Computed values

NaCrSe2 in R-3m, Pt substituting for Cr, 25% Pt
functional: PBE0
remark: doubtful: the moment doesn't fit the electron count, so bands are partly filled on this k-mesh
calculated largest E<sub>g</sub> near the Fermi energy: 0.536 eV
calculated energy gap between occupied and unoccupied states: 0.000 eV
M<sub>tot</sub> per cell: 8.75 μ_B
largest single-site spin moment (m<sub>max</sub>): 3.116 μ_B

antiperovskite TlY<sub>3</sub>C in No. 221
functional: PBE0
calculated largest E<sub>g</sub> near the Fermi energy: 1.012 eV
calculated energy gap between occupied and unoccupied states: 1.012 eV

WSSe in No. 156, neutral Se vacancy defect (Vac<sub>Se</sub>) (site 4 of 4), 36-atom supercell
functional: r2SCAN+rVV10
calculated largest E<sub>g</sub> near the Fermi energy: 0.764 eV
calculated energy gap between occupied and unoccupied states: 0.764 eV
experiment: WSSe (P3m1): optical gap 1.84 eV (film, 1 layer, photoluminescence band centre)

Sn<sub>4</sub>S<sub>5</sub>Se<sub>3</sub> in No. 156
functional: r2SCAN+rVV10
calculated largest E<sub>g</sub> near the Fermi energy: 0.600 eV
calculated energy gap between occupied and unoccupied states: 0.600 eV
experiment: SnS1.25Se0.75 (alloy, P-3m1): optical gap 1.71 eV (300 K, piezoreflectance)

Ga<sub>2</sub>In<sub>4</sub>Se<sub>5</sub>S, neutral Se vacancy defect (Vac<sub>Se</sub>) (site 4 of 5) in a sheet, 36-atom supercell
functional: DFT-PBEsol
calculated largest E<sub>g</sub> near the Fermi energy: 0.884 eV
calculated energy gap between occupied and unoccupied states: 0.884 eV

GaP, Si-on-Ga substitution (Si<sub>Ga</sub>), 12.5% Si doping
functional: AM05
calculated largest E<sub>g</sub> near the Fermi energy: 1.245 eV
calculated energy gap between occupied and unoccupied states: 0.000 eV
experiment: undoped GaP (zincblende, F-43m): band gap 2.35 eV (0 K)

TaAsO<sub>5</sub> in No. 62
functional: DFT-PBE
calculated largest E<sub>g</sub> near the Fermi energy: 3.073 eV
calculated energy gap between occupied and unoccupied states: 3.073 eV

Zr<sub>3</sub>Ge<sub>3</sub>N<sub>8</sub> in No. 146, neutral N vacancy defect (Vac<sub>N</sub>) (next to 1 Ge), 28-atom supercell
functional: DFT-PBE
remark: doubtful: the moment doesn't fit the electron count, so bands are partly filled on this k-mesh
calculated largest E<sub>g</sub> near the Fermi energy: 1.590 eV
calculated energy gap between occupied and unoccupied states: 0.000 eV

Ti<sub>2</sub>ZrPb<sub>3</sub>O<sub>9</sub> in No. 99
functional: DFT-HSE06
calculated largest E<sub>g</sub> near the Fermi energy: 3.174 eV
calculated energy gap between occupied and unoccupied states: 3.174 eV

Nb<sub>2</sub>LiNaO<sub>6</sub> in No. 146, N-on-O substitution (N<sub>O</sub>) (3-fold site), 16.7% N doping
functional: AM05
calculated largest E<sub>g</sub> near the Fermi energy: 1.312 eV
calculated energy gap between occupied and unoccupied states: 0.000 eV

SnTiBa<sub>2</sub>O<sub>6</sub> in No. 38, F-on-O substitution (F<sub>O</sub>) (next to 1 Sn and 1 Ti), 16.7% F doping
functional: DFT-r2SCAN
remark: doubtful
calculated largest E<sub>g</sub> near the Fermi energy: 1.212 eV

baddeleyite-type TaNO, P-on-O substitution (P<sub>O</sub>), sublattice concentration 1/8
functional: PBE0@PBE
calculated largest E<sub>g</sub> near the Fermi energy: 1.782 eV
calculated energy gap between occupied and unoccupied states: 1.782 eV
M<sub>tot</sub> per cell: 1 μ_B
largest single-site spin moment (m<sub>max</sub>): 0.218 μ_B
experiment: undoped TaNO (P21/c): band gap 2.5 eV

AlGaCu<sub>2</sub>O<sub>4</sub> in No. 164, Cd-on-Ga substitution (Cd<sub>Ga</sub>), sublattice concentration 1/4
functional: DFT-HSE06
calculated largest E<sub>g</sub> near the Fermi energy: 2.294 eV
calculated energy gap between occupied and unoccupied states: 0.000 eV
M<sub>tot</sub> per cell: 1 μ_B
largest single-site spin moment (m<sub>max</sub>): 0.132 μ_B
experiment: undoped CuAl0.5Ga0.5O2 (alloy, R-3m): band gap 2.84 eV (optical absorption)

Ga5AlN5P in R3
functional: SCAN
calculated largest E<sub>g</sub> near the Fermi energy: 2.025 eV
calculated energy gap between occupied and unoccupied states: 2.025 eV

GeSi<sub>4</sub>C<sub>5</sub> in No. 156, In-on-Ge substitution (In<sub>Ge</sub>), sublattice concentration 1/4
functional: RPBE
calculated largest E<sub>g</sub> near the Fermi energy: 0.899 eV
calculated energy gap between occupied and unoccupied states: 0.000 eV

InS in C2/m, neutral S interstitial, under +1% of biaxial strain in the (001) plane, 36-atom cell
functional: B3LYP
calculated largest E<sub>g</sub> near the Fermi energy: 1.774 eV
calculated energy gap between occupied and unoccupied states: 1.774 eV
experiment: undoped InS (Pnnm): band gap 1.9 eV (single crystal, 300 K, optical measurements)